First-principles data

PbSi₄C₂Ge₃ [R3m], -1.2% biaxial strain in the (0001) plane by rev-vdW-DF2 → volume 17.2 Å³/atom
ScInAl₂O₆ [R3], -1% biaxial strain in the (11-20) plane by DFT (PBEsol) → volume 9.8 Å³/atom
SnGe₂Si₂ [R3m], -3.6% biaxial strain in the (0001) plane by DFT (PBE) (remark: doubtful: this method may have relaxed the cell to another structure than the given one) → volume 24.1 Å³/atom
Sn2STe [Cm], -1% uniaxial strain along [100] by DFT (PBE) → volume 28.8 Å³/atom
NbAs₂ (niobium diarsenide) [C2/m], started as C2/m by AM05 → volume 17.8 Å³/atom [expt.: volume = 18.01 Å³/atom (295 K, diffraction)]
Ta2O5 [Cmmm] by DFT (r2SCAN) → volume 13.9 Å³/atom [expt.: Ta2O5 (Pmmm): volume = 12.73 Å³/atom (diffraction)]
bcc elemental tantalum by DFT (PBEsol) → volume 17.7 Å³/atom [expt.: volume = 18.01 Å³/atom (diffraction)]
ScGa2AlO6 [R3] by revTPSS → volume 10.1 Å³/atom